Simulation summary

When Nb2CN (Imm2) is calculated with r2SCAN, the calculated density is 7.867 g cm⁻³, the average nearest-neighbor distance is 2.228 Å, the mean nearest-neighbour (NN) distance of nitrogen for a coordination number of 6 is 2.249 Å and the mean nearest-neighbour (NN) distance of carbon for a coordination number of 6 is 2.247 Å. When Y2HfInN (P4/mmm) is calculated with SevenNet-0 (machine-learned potential), the shear modulus (VRH average) is 39.02 GPa, the Hill-averaged Young's modulus is 102.3 GPa, the C11 is 149.3 GPa, the C12 is 30.44 GPa, the C13 is 63.85 GPa and the C33 is 234.2 GPa. We ran PET-MAD-S 1.6 (machine-learned potential) on WTiSiN (Pmm2) and found that its formation energy is -0.50 eV per atom. When LaLiBi2 (P4/nmm) is calculated with r2SCAN (remark: without LO-TO splitting), the highest optical phonon frequency at Γ is 337 cm⁻¹. We ran r2SCAN+SOC on CdPtSn (F-43m, no. 216) and found that its formation energy is -0.42 eV per atom. We ran MACE-MPA-0 (machine-learned potential) on Sc2HfIn3 (P4/mmm, no. 123) and found that its cell volume per atom is 22.2 Å3/atom. When TiTa2Ru5Al2 (P4/mmm, no. 123) is calculated with SOGGA, the cell volume per atom is 14.3 Å3/atom. When ScAlSn (Cmcm, no. 63) is calculated with WC, the formation energy is -0.46 eV per atom. We ran PBEsol on CdGa2Se3Te (P1, no. 1) and found that its Debye temperature ΘD from the average sound velocity is 207.8 K. We ran PBEsol on Pt2NiAl3 (R3m) (+1% biaxial strain in the (11-20) plane, other dimensions held) (remark: without LO-TO splitting) and found that its highest optical phonon frequency at Γ is 315 cm⁻¹. We ran HSE06 on Ta3W2Mo (Cmmm, no. 65) and found that its formation energy is -0.16 eV per atom. We ran PET-MAD-S 1.6+D3(BJ) (machine-learned potential) on Cs2RbKF4 (P2/m, no. 10) (remark: without LO-TO splitting) and found that its highest optical phonon frequency at Γ is 251 cm⁻¹. When ZnSiN2 (I-42d) is calculated with r2SCAN, the lowest optical phonon frequency at Γ (imaginary shown as negative) is 185.1 cm⁻¹. When TiVGe (I4/mmm, no. 139) (under uniaxial strain of +0.5% in the [100] direction) is calculated with PBEsol+DMFT, the maximum PM-phase persistent d-shell moment is 0.182 μ_B, the largest equal-time local magnetic moment of any d shell is 1.852 μ_B and the mass enhancement m*/m is 1.242. When K2NaAuO (P4/mmm) is calculated with HSE06, the formation energy is -0.74 eV per atom. When NaPSe2 (R-3m) (on the lattice of NaAsSe2) is calculated with WC, the calculated band gap Eg is 0.21 eV. When Y3Au2Ag (P4/mmm, no. 123) is calculated with r2SCAN+D3(BJ)+SOC, the formation energy is -0.76 eV per atom. In experiments on LiCu2Si (Fm-3m) at ambient pressure, the volume is 12.04 Å³/atom (diffraction). When LiCu2Si (Fm-3m, no. 225) (under 5 GPa) is calculated with r2SCAN, the cell volume per atom is 11.2 Å3/atom. When NaScBi2O6 (R3, no. 146) ((0001) in-plane biaxial strain of -3%) is calculated with HSE06, the calculated direct gap Eg,dir is 2.060 eV. When gahnite (zinc aluminate) ((110) in-plane biaxial strain of -1%) is calculated with rigid-ion Morse (force field), the E_strained − E_unstrained is 2.309 meV/atom and the average in-plane stress (tensile positive) is -3.967 GPa. We ran PBEsol on Ta3WAs4 (C2, no. 5) and found that its formation energy is -0.44 eV per atom. We ran r2SCAN on CuPt-ordered Ga2AsSb (R3m, no. 160) and found that its lowest optical phonon frequency at Γ (imaginary shown as negative) is 53.38 cm⁻¹, its average κL at 300 K is 23.81 W m⁻¹ K⁻¹, its κL perpendicular to c at 300 K is 24.68 W m⁻¹ K⁻¹, its c-axis κ_lat at 300 K is 22.09 W m⁻¹ K⁻¹ and its mean κ_lat of the monoisotopic crystal at T = 300 K is 24.35 W m⁻¹ K⁻¹. We ran PET-MAD-S 1.6 (machine-learned potential) on LaYAgCu (P4mm, no. 99) (remark: without LO-TO splitting) and found that its highest optical phonon frequency at Γ is 140 cm⁻¹. We ran vdW-DF2 on TiTaWPt (P4mm) and found that its ab-plane ρ × λ is 11.53 10⁻¹⁶ Ω m² and its ρλ along the c-axis is 12.60 10⁻¹⁶ Ω m².